Na20Sr6P3 [P-3] was studied in DFT (r2SCAN), where its energy of formation equals -0.3 eV per atom.

Sm3GeC [Pm-3m] was studied in DFT (r2SCAN), where its energy of formation equals -0.5 eV per atom.

alpha-LaB3O6 was studied in r2SCAN+rVV10, where its energy of formation equals -3.0 eV per atom.

Within hybrid DFT (HSE06), CsCdSb [P63/mmc] is found to have a calculated least direct gap of 0.75 eV.

ZnIBr [P3m1] was studied in r2SCAN+rVV10, where its net moment equals 0.0 μB per atom.

Within linear response in r2SCAN, Ba2Sr2Sn3Si [Imm2] is found to have an electron-phonon coupling λ in r2SCAN of 0.18.

Within GW (G0W0 from r2SCAN), RbHClF [Cm] is found to have a calculated band gap of 9.0 eV.

Within PBEsol, harmonic, InBAs2 [I-42d] is found to have a lowest optical phonon at Γ (negative if imaginary) by PBEsol of 74 cm⁻¹, a highest phonon at Γ without the LO shift by PBEsol of 578 cm⁻¹, a lowest phonon among the waves that double the cell (negative if imaginary) by PBEsol of 60 cm⁻¹, a most imaginary phonon (negative, or 0 if there is none) by PBEsol of 0 cm⁻¹, a highest phonon by PBEsol of 584 cm⁻¹ and a mean phonon frequency by PBEsol of 260 cm⁻¹.

Within r2SCAN with independent particles and r2SCAN's gap, where absorption reaches 1 per μm, Ba2ZrS4 [I4/mmm] (remark: by direct transitions alone, 0.33 eV above the indirect gap) is found to have a photon energy at which absorption reaches 1 per μm of 1.25 eV.

Within r2SCAN+rVV10 with independent particles and HSE06's gap, where absorption reaches 1 per μm, K4ZrTe3Se [Pnma] is found to have a photon energy at which absorption reaches 1 per μm of 3.17 eV.

YBi2O4Cl [P4/mmm] was studied in DFT (r2SCAN), where its density equals 7.52 g/cm³, its energy above competing phases equals -78 meV/atom and its cohesive energy equals 4.90 eV/atom.

Within optB86b-vdW, RbLiSnO2 [C2/m] is found to have an energy of formation of -1.7 eV per atom.

Within derived from r2SCAN and from harmonic phonons (PBEsol), GdGeSbO6 [P312] is found to have a harmonic heat capacity per volume at 298 K by PBEsol of 2.49 MJ/(m³·K).

Within DFT (r2SCAN), KI5O12 [C2] is found to have an electronic permittivity of 3.88, a lowest optical vibration at Γ of 49 cm⁻¹, a highest vibration at Γ, with the longitudinal shift of 829 cm⁻¹ and a mean frequency of the polar vibrations of 67 cm⁻¹.

Within DFT (PBEsol), PdHgPb [F-43m] (compare: mixture) is found to have a band gap in PBEsol of 0.00 eV.

Ge2TeSe [R3m] was studied in r2SCAN+rVV10, where its Debye mean of the sound speeds equals 1.93 km/s, its highest sound speed in any direction equals 4.46 km/s, its lowest sound speed in any direction equals 1.33 km/s, its acoustic impedance of a polycrystal equals 18.1 MRayl and its least lattice thermal conductivity at 300 K by Cahill's model equals 0.44 W/(m K).

Within DFT (PBEsol), HfTi2 [P6/mmm] is found to have a density of 8.31 g/cm³ and a states at Fermi level of 0.91 per eV per atom.

Within hybrid DFT (HSE06), RaGaSiH [P63mc] is found to have a calculated band gap of 0.8 eV.

Within r2SCAN+rVV10, KAu(SeH)2 [C2] is found to have a volume of 23 Å³ per atom.

Pt2InSb [P-3m1] was studied in DFT (r2SCAN), where its energy of formation equals -0.6 eV per atom.

Within HSE06, on the structure from r2SCAN, of the electrons alone, at long wavelengths, NaTa(BO3)2 [R-3] is found to have a birefringence in HSE06 of 0.234 and a refractive index in HSE06 of 1.775.

BiGa(BO3)2 [C2] was studied in DFT (r2SCAN), where its energy of formation equals -2.1 eV per atom.

Within DFT (r2SCAN), Lu2RhIr [Fm-3m] is found to have a phonon-limited resistivity at 300 K along the best direction in r2SCAN of 4.35 μΩ cm, a ratio of the highest to the lowest resistivity by direction in r2SCAN of 1, a phonon-limited resistivity at 77 K by Ziman's formula in r2SCAN of 0.84 μΩ cm, a rise of the phonon-limited resistivity with temperature at 300 K in r2SCAN of 0.35 % per K, a Drude lifetime of the electrons at 300 K in r2SCAN of 68.3 fs and a plasma energy in r2SCAN of 4.06 eV.

Within self-consistent phonons (a learned potential corrected by PBEsol, on DFT's structure as the potential relaxed it when warm), Tl2IBr [P63/mmc] (temperature: 300) is found to have a lowest static frequency in the superlattice at 300 K by SCPH in a potential corrected to PBEsol of 11 cm⁻¹, a static frequency of the softest mode that doubles the cell at 300 K by SCPH in a potential corrected to PBEsol of 12 cm⁻¹, a static frequency of the lowest optical mode at Γ at 300 K by SCPH in a potential corrected to PBEsol of 22 cm⁻¹, an anharmonicity σ at 300 K by SCPH as relaxed by a learned potential corrected to PBEsol of 0.48, a volume at 300 K by SCPH in a potential corrected to PBEsol of 39.08 Å³ per atom and a vibrational free energy at 300 K by SCPH in a potential corrected to PBEsol of -117.3 meV per atom.

CsCu6P2 [P4/mmm] was studied in a learned potential, harmonic, on a structure that the potential relaxed and DFT didn't, where its lowest optical phonon at Γ (negative if imaginary) by a learned potential equals -12 cm⁻¹, its highest phonon at Γ without the LO shift by a learned potential equals 362 cm⁻¹, its lowest phonon among the waves that double the cell (negative if imaginary) by a learned potential equals -11 cm⁻¹, its most imaginary phonon (negative, or 0 if there is none) by a learned potential equals -12 cm⁻¹ and its top of the phonon spectrum by a learned potential equals 362 cm⁻¹.

LiNbO3-type LiTaO3 was studied in DFT (r2SCAN), where its static permittivity equals 37. Experimentally, it has a static permittivity of 45 (single crystal).

3R-AgFeO2 was studied in r2SCAN+rVV10, where its largest atomic moment equals 3.87 μB, its magnetisation equals 0.00 T and its lead of parallel spins over the best other order equals -42 meV per magnetic atom.

K2TlCl3 [C2/m] was studied in r2SCAN+rVV10, where its density equals 4.07 g/cm³, its energy above competing phases equals 21 meV/atom and its cohesive energy equals 3.26 eV/atom.

Within rev-vdW-DF2, Lu2NBr2 [R-3m] is found to have a volume of 21 Å³ per atom.

Within DFT (r2SCAN), Li2CaTiO4 [I-42m] is found to have an energy of formation of -2.9 eV per atom.

anatase-type TaON was studied in r2SCAN+rVV10, where its calculated least direct gap equals 2.31 eV. Experiment gives TaON (C2/m) a smallest direct gap of 2.59 eV (powder, optical).

LaTeCl [Pnma] was studied in hybrid DFT (HSE06), where its calculated least direct gap equals 1.54 eV.